| Formula | Symmetry | Functional | Computed smallest valence-to-conduction band separation at the same k-point [eV] | experiment |
|---|---|---|---|---|
| Al16AsP15 | P2/m | HSE06 hybrid DFT | 1.95 | - |
| strontium magnesium molybdenum oxide | I4/m, #87 | HSE06 hybrid DFT | 3.56 | band gap = 2.7 eV (powder, diffuse reflectance) |